{"formula": "Ta4CS5", "sg": "C2/m", "xc": "MS1", "D(E) averaged from about 0.2 eV below to about 0.2 eV above E_F [states/eV per atom]": 0.183}
{"formula": "1T-HfS2", "sg": "P-3m1", "case": "Cu substituting for Hf, 1 in 9", "xc": "r2SCAN+rVV10", "remark": "doubtful: the moment doesn't fit the electron count, so bands are partly filled on this k-mesh", "net spin magnetic moment per cell [μB]": 2.111, "largest atomic spin magnetic moment [μB]": 0.507}
{"formula": "ReW3MoS9Te", "sg": "Cm, #8", "xc": "rVV10", "V/N [Å³/atom]": 19.5}
{"formula": "SrPbSe2", "sg": "P4/mmm", "xc": "vdW-DF3-opt2", "hole effective mass m_h* harmonically averaged over directions [m_e]": 0.152}
{"formula": "AlIn2As3", "sg": "P1, #1", "case": "Ga(In) center (site 1 of 4), 1/12 substitution", "xc": "HSE06", "energy of substitution [eV]": -0.22}
{"formula": "Ti5In4Ga", "sg": "P4/mmm", "case": "(110) surface, 8.3 Å film", "xc": "r²SCAN", "mean NN distance [angstrom]": 2.853, "slab thickness between the outermost nuclei [angstrom]": 6.658, "minimum distance between any two atoms [angstrom]": 2.672}
{"formula": "V2NiCu", "sg": "P4/mmm", "case": "(110) surface, 3.5 Å film", "xc": "PBEsol", "work function Φ [eV]": 4.28}
{"formula": "Zr2Si", "sg": "I4/mcm, #140", "case": "Co(Si) center, 1/8 substitution", "xc": "rVV10", "remark": "doubtful: it includes the strain energy of another functional's geometry", "energy of substitution [eV]": 1.86}
{"formula": "CoNi2Pd4Sb", "sg": "P4/mmm", "xc": "SOGGA11", "theoretical energy band gap [eV]": 0.00}
{"formula": "HgCu2GeTe3S", "sg": "Cm, #8", "xc": "r²SCAN", "reflectance at 589 nm [%]": 32.12, "refractive index at 589 nm": 3.074, "extinction coefficient at 589 nm": 1.231, "refractive index at 193 nm": 1.771, "extinction coefficient at 193 nm": 2.003}
{"formula": "Al2Ga2BAs5", "sg": "R3m, #160", "xc": "r²SCAN", "a-axis length [angstrom]": 3.900, "lattice constant c [angstrom]": 47.95}
{"formula": "(100) AuYO surface", "sg": "P4/nmm, #129", "case": "t_film = 5.7 Å", "xc": "HISS+SOC", "electron affinity χ [eV]": 2.98}
{"formula": "Cu2MoSe4", "sg": "I-42m", "case": "neutral Mo vacancy, 35-atom cell, from the pure elements", "xc": "PET-OMat-S (machine-learned potential)", "remark": "doubtful: it includes the strain energy of another functional's geometry", "E_form [eV]": 2.86}
{"formula": "cubic In2O3", "xc": "r²SCAN", "E_f [eV/atom]": -1.85, "lab value": "formation enthalpy -925.79 kJ/mol, or -1.919 eV/atom (cubic, 298.15 K)"}
{"formula": "Cd2SSe", "sg": "Cm, #8", "case": "neutral Va(Cd) center (site 3 of 4), vs. pure elements, 32 atoms/cell", "xc": "r2SCAN+SOC", "remark": "doubtful: it includes the strain energy of another functional's geometry", "E_form [eV]": 4.13}
{"formula": "YMnSiN", "case": "(100) film, about 7 Å thick (on the ordered crystal's own axes)", "xc": "HSE06", "net magnetization [μ_B/atom]": 0.64}
{"formula": "Li2MgZrSe4", "sg": "P2/m", "xc": "MACE-MPA-0 (machine-learned potential)", "Hill shear modulus [GPa]": 26.60, "Hill-averaged Young's modulus [GPa]": 66.47, "highest Γ-point phonon frequency of the simulation cell [1/cm]": 296.1, "polycrystalline Poisson's ratio ν (Hill average)": 0.249, "v_L (polycrystal) [km s⁻¹]": 4.249, "polycrystalline transverse sound velocity [km s⁻¹]": 2.456}
{"formula": "Ti3Sn", "sg": "Pm-3m", "case": "Hf substituting for Sn, 1 in 8", "xc": "r²SCAN", "a-axis length [angstrom]": 4.158, "mean dopant-site bond length (CN = 12) [angstrom]": 2.911, "ΔV_atom/V_atom [%]": 0.265}
{"formula": "Ni2PtCoSiGe", "sg": "Imm2, #44", "xc": "r²SCAN", "calculated density [g cm⁻³]": 10.58, "mean NN distance [angstrom]": 2.304, "a-axis length [angstrom]": 4.947, "cell length b [angstrom]": 4.961, "lattice constant c [angstrom]": 12.07, "average distance from Ge to its 9 nearest neighbors [angstrom]": 2.442}
{"formula": "NbAlBa2O6", "sg": "P4/mmm, #123", "case": "neutral Va(Nb) center, 40 atoms per supercell", "xc": "PBEsol", "net spin magnetic moment per cell [μB]": 5, "largest atomic spin magnetic moment [μB]": 0.504}
{"formula": "PdMgF4", "sg": "Cmmm, #65", "xc": "HISS", "remark": "doubtful", "theoretical minimum direct band gap [eV]": 2.395}
{"formula": "(110) AuNi2Pt3 surface", "sg": "P4/mmm, #123", "case": "t_film = 7.7 Å", "xc": "v2-sregTM", "work function Φ [eV]": 5.29}
{"formula": "CdSnPSb", "sg": "I212121", "case": "V substituting for Sn, 1 in 8", "xc": "r²SCAN", "energy of substitution [eV]": 0.42}
{"formula": "stannite ZnCu2GeTe4", "case": "Ir(Cu) center, 1/8 substitution", "xc": "LDA", "theoretical highest occupied to lowest unoccupied eigenvalue gap [eV]": 0.000}
{"formula": "(010) TaLaCa2O6 surface", "sg": "C2/m, #12", "case": "t_film = 11.7 Å", "xc": "r2SCAN+D3(BJ)-ATM", "surface energy per unit area [J/m2]": 1.13}
{"formula": "(010) GaZnAgTe3 surface", "sg": "Cm, #8", "case": "t_film = 10.8 Å", "xc": "AM05", "E_vac − E_VBM [eV]": 4.95}
{"formula": "(001) Li2O surface", "sg": "P42/mnm, #136", "case": "t_film = 12.2 Å", "xc": "r²SCAN", "E_vac − E_VBM [eV]": 5.05}
{"formula": "FeAl3Si2", "sg": "Pbcn", "case": "Mo substituting for Fe, 1 in 4", "xc": "HLE17", "D(E) averaged from about 0.4 eV below to about 0.4 eV above E_F [states/eV per atom]": 0.317}
{"formula": "TiWC2", "sg": "Pmm2, #25", "case": "neutral Ti(W) center, 32 atoms per supercell", "xc": "r²SCAN", "D(E) averaged from about 0.4 eV below to about 0.4 eV above E_F [states/eV per atom]": 0.655}
{"formula": "WIr3", "sg": "Pmmn", "xc": "PET-OMAD-S (machine-learned potential)", "V/N [Å³/atom]": 14.3, "lab value": "WIr3 (P63/mmc): volume 14.35 Å³/atom (diffraction)"}
{"formula": "FeRh5Ga4", "sg": "P4/mmm", "case": "(110) surface, 8.4 Å film", "xc": "PBEsol", "net magnetization [μ_B/atom]": 0.42}
{"formula": "Al2Co3Nb", "sg": "P4/mmm, #123", "case": "Ga(Al) center, 1/8 substitution", "xc": "PBEsol", "D(E) averaged from about 0.4 eV below to about 0.4 eV above E_F [states/eV per atom]": 0.613}